First-principles data

Ca2Ti5O9 [P-1], (10-1) surface, on: cation
functional: r2SCAN+U
ΔE_H* (metal/metalloid ion site): -0.71 eV

TaS2 [P63/mmc], no spin
functional: r2SCAN
formation enthalpy: -1.2 eV per atom
measured: TaS2 (P63/mmc): formation enthalpy = -354 kJ/mol (powder, Kubaschewski's thermochemical tables)